With HSE06 hybrid DFT, we obtain for Cs₂AuCl₄ in #65 a theoretical direct band gap of 1.74 eV, a ρ of 3.91 g cm⁻³ and a formation energy ΔE_cp relative to the most competing phases of 32 meV/atom.

Calculations on SrHgO₂ in #194 with r²SCAN+rVV10 yield a total magnetic moment per atom of 0.00 μ_B/atom.

With DFT (PBE), we obtain for Rb₂TiSe₃ in #63 a total magnetic moment per atom of 0.00 μ_B/atom.

Calculations on Cu₂MnO₃ in #36 (transition: Curie) with r²SCAN linear response, Monte Carlo yield a linear-response Curie temperature T_C of 526 K.

Calculations on ThRhAsN in #129 with r2SCAN meta-GGA (remark: the magnetic order is undecided) yield a total magnetic moment per atom of 0.07 μ_B/atom.

With r2SCAN meta-GGA, we obtain for RuIrCu₂Zn₄ in #38 a K_0 of 173 GPa.

Calculations on PbFe₂Se₄ in #97 (transition: Néel) with r²SCAN linear response, mean field yield a T_N^MFA (linear response) of 1706 K.

With QSGW, we obtain for BaZrS3 in Pm-3m a theoretical energy gap of 1.70 eV. When BaZrS3 (orthorhombic perovskite, Pnma) is measured, the band gap is 1.96 eV (single crystal, 80 K, photoluminescence).

Calculations on Rh₂O₃ in #167 (NSP calculation) with DFT (PBE) yield a theoretical energy gap of 0.57 eV. Measurements on Rh2O3 (I, R-3c) find a band gap of 1.4 eV.

Calculations on MnWO4 in F-43m with DFT (PBE) yield a total magnetic moment per atom of 0.00 μ_B/atom.

With DFT (PBE), we obtain for silica sodalite (SiO₂) a volume per atom of 20.3 Å^3/atom. As measured, SiO2 (P3221) has a volume of 12.56 Å³/atom (298 K, diffraction).

Calculations on Ac₂MgO₄ in #139 with r2SCAN meta-GGA yield a total magnetic moment per atom of 0.00 μ_B/atom.

With r²SCAN+rVV10, we obtain for Cs₂CuAuS₂ in #12 a ρ of 5.23 g cm⁻³, a formation energy ΔE_cp relative to the most competing phases of 20 meV/atom and a cohesive energy of 3.48 eV per atom.

With HSE06 hybrid DFT, we obtain for BaOs₂O₆ in #162 an E_f of -1.51 eV per atom.

With HSE06 hybrid DFT, we obtain for Cs3V2O5F4 in P1 a theoretical direct band gap of 3.96 eV.

Calculations on BiMnNbO₆ in #149 with r2SCAN meta-GGA yield an E_f of -2.18 eV per atom.